Computed values

A neutral In-on-Al antisite (site 2 of 2) in InAlN2 [Pmn21] (32-atom cell) was studied in DD-RSH-CAM, where its theoretical largest energy gap near the Fermi level equals 2.576 eV and its theoretical HOMO-LUMO gap equals 2.576 eV. Measurements on Al0.5In0.5N (alloy, wurtzite, P63mc) find an optical gap of 2.56 eV (film, sputtered on sapphire, degenerate n-type 10^20-10^21 cm-3, Burstein-Moss shifted). germanium disulfide (GeS$_{2}$) [P4$_{2}$/nmc] was studied in mTASK, where its theoretical largest energy gap near the Fermi level equals 2.580 eV and its theoretical HOMO-LUMO gap equals 2.580 eV. Measurements on GeS2 (phase not stated) find a band gap of 3.4 eV. A substitutional S impurity at the Br site in Br$_{2}$F$_{3}$Tl$_{5}$ [C2/m] (25% S) was studied in HSE, where its theoretical largest energy gap near the Fermi level equals 1.636 eV and its theoretical HOMO-LUMO gap equals 0.482 eV. Within DD-RSH-CAM, BeCdSe$_{2}$ [P$\bar{4}$m2] is found to have a theoretical largest energy gap near the Fermi level of 2.879 eV and a theoretical HOMO-LUMO gap of 2.879 eV. KBPO4F [Cc] was studied in HSE, where its theoretical largest energy gap near the Fermi level equals 8.057 eV and its theoretical HOMO-LUMO gap equals 8.057 eV. A substitutional Cl impurity at the Br site (next to 6 K) in Br$_{3}$CsK$_{2}$ [P$\bar{3}$m1] (1 in 12) was studied in HSE, where its theoretical largest energy gap near the Fermi level equals 5.427 eV and its theoretical HOMO-LUMO gap equals 5.427 eV. Within B3LYP, ordered AlP$_{0.6}$As$_{0.2}$Sb$_{0.2}$ [R3m] is found to have a theoretical largest energy gap near the Fermi level of 1.538 eV and a theoretical HOMO-LUMO gap of 1.538 eV. A substitutional I impurity at the Br site (next to 1 Bi) in trigonal cesium bismuth bromide (1 in 18) was studied in HSE (remark: doubtful: the cells may differ in a second way, such as a distortion that only some of them made, so their differences needn't come from the stated change), where its theoretical largest energy gap near the Fermi level equals 3.220 eV and its theoretical HOMO-LUMO gap equals 3.220 eV. Experimentally, undoped Cs3Bi2Br9 (P-3m1) has an optical gap of 2.66 eV (powder, diffuse reflectance). Within HSE, NiAs-type MgTe [P63/mmc] is found to have a theoretical largest energy gap near the Fermi level of 1.425 eV and a theoretical HOMO-LUMO gap of 1.425 eV. As measured, MgTe (phase not stated) has a band gap of 3.49 eV. A neutral O-site vacancy (site 5 of 6) in BLiO$_{3}$Zn [P$\bar{1}$] (48-atom cell) was studied in HISS, where its theoretical largest energy gap near the Fermi level equals 4.985 eV and its theoretical HOMO-LUMO gap equals 4.985 eV. Within r²SCAN, a substitutional Na impurity at the Mg site in beta-NaFeO2-type magnesium silicon nitride (1 in 8) is found to have a theoretical largest energy gap near the Fermi level of 4.048 eV and a theoretical HOMO-LUMO gap of 0.068 eV. Experimentally, undoped MgSiN2 (Pna21) has a band gap of 5.6 eV (X-ray emission and absorption). Zn substituting for Al (site 2 of 3) in GaAl3As4 [P3m1] (1 in 12) was studied in HSE, where its theoretical largest energy gap near the Fermi level equals 1.739 eV and its theoretical HOMO-LUMO gap equals 0.000 eV. As measured, undoped Ga0.25Al0.75As (alloy, F-43m) has a band gap of 2.0 eV (300 K, indirect, Schottky barrier photoresponse). Cd3Hg2ZnSbSe5 [P1] (close pair) was studied in HSE, where its theoretical largest energy gap near the Fermi level equals 0.885 eV and its theoretical HOMO-LUMO gap equals 0.885 eV. Within HISS, a neutral S vacancy (site 2 of 4) in CdZnS2 [Cm] (32-atom cell) is found to have a theoretical largest energy gap near the Fermi level of 3.101 eV and a theoretical HOMO-LUMO gap of 3.101 eV. Pb substituting for Al (site 2 of 4) in InGa3Al4P8 [R3m] (1 in 12) was studied in r2SCAN+rVV10, where its theoretical largest energy gap near the Fermi level equals 0.708 eV and its theoretical HOMO-LUMO gap equals 0.000 eV. Within HSE, a neutral Se vacancy in Zn2SnSe4 [P-42m] (28-atom cell) is found to have a theoretical largest energy gap near the Fermi level of 1.612 eV and a theoretical HOMO-LUMO gap of 1.612 eV.